## NaGe3P3 [Pmc21, orthorhombic]
vdW-DF3-opt2 results
lattice constant a: 3.639 Å
lattice constant b: 8.326 Å
lattice constant c: 10.368 Å
measured: a = 3.628, b = 8.407, c = 10.332 Å (93 K, diffraction, on the paper's own axes)

## VCl3 [R-3, rhombohedral]
vdW-DF2 results
volume: 24.3 Å³/atom
measured: volume 22.62 Å³/atom (diffraction)

## Cr [Im-3m, cubic]
DFT-HSE06 results
remark: in its own antiferromagnetic order
net magnetic moment: 0.00 μB/atom

## Bi2Ga4O9 [Pbam, orthorhombic]
r2SCAN+D3 results
volume: 12.9 Å³/atom
measured: volume 12.96 Å³/atom (diffraction)